compound & symmetry & case & method & formation energy [eV/atom] & experiment \\
\hline
Be$_{2}$ZnS$_{3}$ & Fdd2 & - & r2SCAN & -1.13 & - \\
Zn$_{16}$PoO$_{15}$ & Cm & - & B3LYP & -1.50 & - \\
Y3HgTe2 & Immm & - & r2SCAN+rVV10 & -1.26 & - \\
hexagonal SnPt & - & - & PBEsol & -0.59 & formation enthalpy -117 kJ/mol (give or take 0.022, at 298 K, by direct calorimetry) \\
ZnCu$_{2}$GeTeSe$_{3}$ & P1 & - & r2SCAN+rVV10 & -0.36 & - \\
W$_{2}$AlNaO$_{8}$ & P2/c & - & r2SCAN+U & -2.49 & - \\
HgAg$_{2}$GeTeSe$_{3}$ & P1 & - & r2SCAN+rVV10 & -0.19 & - \\
Pr₂CuGa₇ & P4mm & - & r2SCAN & -0.55 & - \\
HoCu₁₁Si & C2/m & - & r2SCAN & -0.15 & - \\
CuTaS3 & Pnma & - & r2SCAN+rVV10 & -0.92 & - \\
V$_{3}$CaO$_{8}$ & C2/m & - & r2SCAN & -2.75 & - \\
Zn8AlO5(BO3)2(OH)3 & C2 & - & r2SCANh & -1.81 & - \\
Pt3Si & Pnma & - & r2SCAN & -0.53 & Pt3Si (phase not stated): formation enthalpy -210.9 kJ/mol \\
Ni$_{16}$Mg$_{6}$Si$_{7}$ & Fm-3m & - & r2SCAN & -0.54 & - \\
LuBi3O6 & R-3 & - & r2SCAN & -1.85 & - \\
Ga$_{2}$CdS$_{4}$ & C2/m & - & r2SCAN & -0.73 & - \\
Lu$_{16}$O$_{15}$Se$_{8}$S & Cm & - & r2SCANh & -3.28 & - \\
Sm3GaC & Pm-3m & - & r2SCAN & -0.45 & - \\
La4Pd3SnSb8 & P-42m & no spin & r2SCAN+rVV10 & -0.92 & - \\
Bi$_{2}$Au & C2/c & - & r2SCAN & 0.04 & - \\
Mg$_{2}$CaN$_{2}$ & P-3m1 & - & r2SCANh & -0.97 & - \\
ZrGeSb & P4/nmm & - & PBEsol & -0.68 & - \\
SrLaCuS3 & Pnma & - & r2SCAN & -1.97 & - \\
Ca3Ni2Ge3 & Cmcm & - & r2SCAN & -0.60 & - \\